First-principles data

| Compound | Symmetry | Case | Method | Remark | Result | experimental value |
|---|---|---|---|---|---|---|
| Cu4Sn2Te5S | Cm | - | MACE-MPA-0 (machine-learned potential) | - | bulk modulus 18 GPa | - |
| InAl2Ga2Sb5 | P1 | - | HSE06 hybrid DFT | - | formation energy -0.25 eV per atom | - |
| Ga6NP3As2 | Pm | - | GFN1-xTB (tight binding) | - | volume 21.2 Å³ per atom | - |
| HfSn4S4Se6 | P3m1 | - | PET-OMat-S+D3(BJ) (machine-learned potential) | - | volume 24.3 Å³ per atom | - |
| trigonal BaSi2 | P-3m1 | -3% uniaxial strain along [1-100], other dimensions held | WC | - | density of states within about 0.2 eV of the Fermi level 0.325 states/eV per atom; mean Fermi velocity 5.801 10⁵ m/s; energy relative to the unstrained cell 9.018 meV/atom; uniaxial stress, positive in tension -3.912 GPa | - |
| AlSCl | R3m | +1.6% uniaxial strain along [11-20] | rev-vdW-DF2 | - | volume 23.3 Å³ per atom | - |
| Ba2Pt2Pd2Sb3 | I-4m2 | - | vdW-DF2 | - | volume 29.3 Å³ per atom | - |
| cubic NbC | - | -0.8% isotropic strain within the (110) plane | WC | - | calculated band gap 0.00 eV | unstrained NbC (Fm-3m): band gap 0 eV (a metal, no gap) |
| Al2TeO6 | P-31m | - | DFT-LDA | - | calculated smallest direct gap 1.981 eV | - |
| SnP4S7 | P-3m1 | - | DFT-LDA | - | density of states within about 0.4 eV of the Fermi level 0.261 states/eV per atom | - |
| MnFe3Pd3Ni | Pmm2 | - | r2SCAN meta-GGA | - | net magnetic moment 1.87 μB per atom | - |
| permingeatite (Cu3SbSe4) | - | -0.75% isotropic strain within the (110) plane | r2SCAN meta-GGA | - | volume 22.5 Å³ per atom | unstrained Cu3SbSe4 (I-42m): volume 22.59 Å³/atom (diffraction) |
| C4H9NO2S | P-1 | - | DFT-LDA | - | calculated band gap 4.11 eV | - |
| La3Cu2Ga4 | C2/m | - | GGA-PBEsol | - | density of states within about 0.2 eV of the Fermi level 0.614 states/eV per atom; shear modulus (Hill average) 40.56 GPa; Young's modulus (Hill average) 101.7 GPa; Poisson's ratio (Hill average) 0.254; longitudinal speed of sound in a polycrystal 4.165 km/s; transverse speed of sound in a polycrystal 2.392 km/s | - |
| LiF2H | R-3m | +4.5% biaxial strain in the (11-20) plane | DFT-LDA | - | energy relative to the unstrained cell 14.73 meV/atom; mean in-plane stress, positive in tension 6.875 GPa | - |
| Ti6W5Al | Immm | under uniaxial strain of +3% in the [100] direction | r2SCAN meta-GGA | - | volume 16.2 Å³ per atom | - |
| CaPt2GaPb | P4/nmm | -2.4% isotropic strain within the (001) plane | r2SCAN meta-GGA | doubtful | energy relative to the unstrained cell 5.668 meV/atom | - |
| Hf3SnS5Se3 | P3m1 | - | PET-OMAD-S+D3(BJ) (machine-learned potential) | - | elastic constant C44 16.84 GPa; Poisson's ratio (Hill average) 0.230 | - |
| YbOCl | R-3m | under uniaxial strain of -2% in the [11-20] direction | HSE06+D3 | - | lattice constant c 28.07 Å; density 6.871 g/cm³; mean distance to the nearest neighbour 2.359 Å; shortest distance from Cl to its first shell of neighbours 2.712 Å; longest distance from Cl to its first shell of neighbours 2.748 Å; mean transverse strain 0.632 % | unstrained YbOCl (R-3m): a = 3.723, c = 27.78 Å (powder X-ray diffraction) |
| Ni2AgCu6Sn3 | Imm2 | at a pressure of 20 GPa | r2SCAN meta-GGA | - | volume 12.7 Å³ per atom | - |
| CrFePt6 | P4/mmm | +0.8% biaxial strain in the (110) plane | PBEsol+DMFT | - | largest lasting moment of a d shell in the paramagnet 3.654 μB; largest instantaneous moment of a d shell 3.869 μB | - |
| Hf6CrSn2 | P-62m | +2.4% biaxial strain in the (10-10) plane | MACE-MPA-0 (machine-learned potential) | - | volume 21.4 Å³ per atom | - |
| ErP | P6_3/mmc | - | HSE06 hybrid DFT | - | calculated band gap 0.00 eV | - |
| NaCo4F13 | I-4 | - | PBE+U | - | volume 11.7 Å³ per atom | - |
| NiPtTe10 | C2/m | - | HISS | - | calculated band gap 0.00 eV | - |
| wurtzite CdO | - | +2% strain along [11-20], no Poisson relaxation | PET-OMat-S (machine-learned potential) | - | lowest optical phonon at the zone centre (negative if imaginary) 64.52 cm⁻¹ | - |
| TaRu3 | Pmm2 | lattice fixed to that of CrRu3 | revTPSS | - | density of states within about 0.2 eV of the Fermi level 0.963 states/eV per atom; mean Fermi velocity 3.988 10⁵ m/s | - |
| Sc5Al3C | P6_3/mcm | - | GGA-PBEsol | - | density of states within about 0.4 eV of the Fermi level 0.853 states/eV per atom | - |
| Fe3Ir3Co8 | Cmmm | +3% strain along [010], no Poisson relaxation | GGA-PBEsol | - | density of states within about 0.4 eV of the Fermi level 1.246 states/eV per atom; spin polarisation near the Fermi level -25.00 %; largest spin moment on one atom 2.659 μB; energy relative to the unstrained cell 8.605 meV/atom; uniaxial stress, positive in tension 8.220 GPa | - |
| 1T-TiTe2 | P-3m1 | -0.5% uniaxial strain along [11-20] | HISS | - | density of states within about 0.2 eV of the Fermi level 0.242 states/eV per atom; mean Fermi velocity 4.650 10⁵ m/s | - |
| AuCd-type NbPt | - | +4.5% shear deformation between [001] and [100] | rSCAN | - | density of states within about 0.2 eV of the Fermi level 0.824 states/eV per atom; mean Fermi velocity 4.104 10⁵ m/s | - |
| CsKMoOF5 | Imm2 | -2% biaxial strain in the (010) plane | HSE06 hybrid DFT | - | volume 20.2 Å³ per atom | - |